Compound  Symmetry  System  measured  Functional  Remark  ω_max(Γ) [cm-1]
GaAlBP3  Imm2, No. 44  -  -  MACE-MPA-0 (machine-learned potential)  without LO-TO splitting  488
Ga6P3SbAs2  Cm  -  -  r2SCAN meta-GGA  without LO-TO splitting  368
Cu2CrS4  P-42m  +1% biaxial strain in the (001) plane  -  r2SCAN+rVV10  without LO-TO splitting  478
Hf4TaNbC6  C2/m, No. 12  -  -  HSE06 hybrid DFT  without LO-TO splitting  723
MnS2  R-3m  +1.2% biaxial strain in the (0001) plane  unstrained MnS2 (pyrite, Pa-3): highest zone-centre phonon = 480 cm⁻¹ (powder, Raman scattering in diamond anvil cell)  rVV10  without LO-TO splitting  330
SrAu2O4  I41/a  -  -  GGA-PBEsol  without LO-TO splitting  621
Ta5Pt  Cmmm, No. 65  -  -  GGA-PBEsol  without LO-TO splitting  188
hexagonal La2O3  P-3m1, No. 164  -  highest zone-centre phonon = 408 cm⁻¹ (single crystal, Raman spectroscopy)  r2SCAN meta-GGA  without LO-TO splitting  442
B2 PdCu  Pm-3m  at 8 GPa  -  DFT-LDA  without LO-TO splitting  248
SrReF6  R-3  -  -  r2SCAN meta-GGA  without LO-TO splitting  654
Y3FeNi2  P4/mmm, No. 123  -  -  GGA-PBEsol  without LO-TO splitting  204
Na3Ag2AuF6  C2/m, No. 12  -  -  r2SCAN+D3(BJ)-ATM  without LO-TO splitting  520
spinel CdIn2O4  Fd-3m  +1% uniaxial strain along [001]  -  HSE06 hybrid DFT  without LO-TO splitting  609
Sr2IrNiO6  I4/m, No. 87  -  -  GGA-PBEsol  without LO-TO splitting  704
ordered Cd0.25Hg0.75Te  Amm2, No. 38  -  -  Stillinger-Weber (force field)  without LO-TO splitting  192
Rb2PbCl6  P-3m1, No. 164  -  -  r2SCAN meta-GGA  without LO-TO splitting  274